Simulation summary

[HSE06 hybrid DFT] chalcopyrite magnesium silicon phosphide in I-42d, No. 122: theoretical E_gap = 2.01 eV [expt.: band gap 2.2 eV]
[r2SCAN meta-GGA] Ti2Nb2CoAl7 in Imm2: mean atomic volume = 15.4 Å³/atom
[MS2] Zr3Au2In in P4/mmm, No. 123, uniaxially strained by +2% along [001] (remark: doubtful): energy relative to the unstrained structure = 2.982 meV/atom
[r²SCAN+rVV10] CrMo2O8 in P-3m1: reflectance R at λ = 589 nm = 12.93 %, n(589 nm) = 2.109, 589 nm extinction coefficient = 0.150, n(193 nm) = 1.523, 193 nm extinction coefficient = 0.900
[r2SCAN meta-GGA] ordered Cs0.5Rb0.5MgSb0.5P0.5 in P-3m1, No. 164: mean atomic volume = 35.5 Å³/atom
[MACE-MPA-0 (machine-learned potential)] Bi2RuAlO6 in R-3, No. 148, +0.5% biaxial strain parallel to (0001): energy relative to the unstrained structure = 0.537 meV/atom, mean in-plane stress σ∥ (positive = tensile) = 1.407 GPa
[DFT (PBEsol)] HgB2GeO6 in R-3, -2.25% biaxial strain in the (11-20) plane, other dimensions held: theoretical direct gap Eg,dir = 2.505 eV
[DFT-LDA] C12H10Se2 in P2_1/c, No. 14 (remark: doubtful: it includes the strain energy of another functional's geometry): formation energy from the elements = 0.22 eV/atom